Calculated properties

LiSbTe2 [P-3m1] by vdW-DF-cx (remark: without LO-TO splitting) => top optical phonon 280 cm-1
B2 CsBr by PET-MAD-S 1.6 (machine-learned potential) (remark: without LO-TO splitting) => top optical phonon 70 cm-1; vs expt.: highest zone-centre phonon 76.39 cm⁻¹ (measured phonon dispersion)
Hf₂TiS₃Se₃, 2D sheet, biaxial strain ε∥ = +3% by DFT (PBE) (remark: without LO-TO splitting) => top optical phonon 295 cm-1
orthorhombic CsPbSnF₅ [#69] by DFT-LDA (remark: without LO-TO splitting) => top optical phonon 379 cm-1